First-principles data

As measured, BaFeO3 (Pm-3m) has a saturation moment per atom of 0.7 μB (cubic perovskite, powder, in a saturating field, magnetisation). cubic BaFeO3 (space group Pm-3m) was studied in LDA (VWN), where its net magnetization equals 0.71 μB/atom. ZnBeTe$_2$ (space group Pmn2$_1$, #31) (-2.4% uniaxial strain along [001]) was studied in r2SCAN (remark: without LO-TO splitting), where its maximum zone-center phonon frequency (no LO-TO splitting) equals 481 cm⁻¹. Au3ZnGa2 (space group P4/mmm) (on the lattice of Ir3ZnGa2) was studied in vdW-DF, where its calculated electronic band gap equals 0.00 eV. Within HSE06, TlBiSTe (space group R3m) is found to have a frequency of the lowest Γ-point optical mode (negative values denote imaginary frequencies) of 38.47 cm⁻¹. Within PBEsol, AgAu$_5$ (space group Cmmm, #65) is found to have a frequency of the lowest Γ-point optical mode (negative values denote imaginary frequencies) of 67.70 cm⁻¹. Within optB86b-vdW, wolframite-type InVO4 (space group P2/c) (+0.75% biaxial strain in the (100) plane) is found to have a calculated electronic band gap of 1.58 eV. Within HSE06, CuNaSe (space group Cmcm, #63) (at 2 GPa) is found to have a calculated electronic band gap of 2.48 eV. When CdS (F-43m) is measured, the highest zone-centre phonon is 246 cm⁻¹ (film, 4.1 nm, 100 K, in situ resonant Raman). Within PBEsol, wurtzite cadmium monosulfide (-2.25% uniaxial strain along [1-100], other dimensions held) (remark: without LO-TO splitting) is found to have a maximum zone-center phonon frequency (no LO-TO splitting) of 308 cm⁻¹.